Simulation summary

Calculations on Mg6PtIn2 in P-62m, no. 189 with r2SCAN yield a V/N of 21.1 Å3/atom. With LDA, we obtain for Au3ZnAl2 in P4/mmm, no. 123 a V/N of 15.4 Å3/atom. Calculations on CaMnS2O8 in C2/m, no. 12 with MACE-MPA-0 (machine-learned potential) yield a V/N of 13.7 Å3/atom. Calculations on HgZn3Se3Te in Pmm2 with PBEsol yield a V/N of 25.2 Å3/atom. With optPBE-vdW, we obtain for MgWO4 in Cmcm, no. 63 a V/N of 13.6 Å3/atom. In experiments on MgWO4 (P2/c), the volume is 11.00 Å³/atom (diffraction). With BEEF-vdW, we obtain for MgNiSc2 in P4/mmm a V/N of 19.1 Å3/atom. Calculations on Si4Ge3Sn in Pm, no. 6 with r2SCAN+SOC yield a V/N of 22.7 Å3/atom. With PET-MAD-S 1.6 (machine-learned potential), we obtain for SrSiN2 in I-42d, no. 122 a V/N of 13.1 Å3/atom. Measurements on SrSiN2 (P21/c) find a volume of 13.71 Å³/atom (150 K, diffraction). Calculations on TaNbNi in Ima2, no. 46 with HISS yield a V/N of 15.4 Å3/atom. Calculations on Ga5As2Sb3 in Imm2, no. 44 with LDA yield a V/N of 25.5 Å3/atom. With r2SCAN, we obtain for MgZrIrCo in F-43m, no. 216 a V/N of 15.5 Å3/atom. Calculations on In2Al5As4P3 in R3m, no. 160 with PBEsol yield a V/N of 23.2 Å3/atom.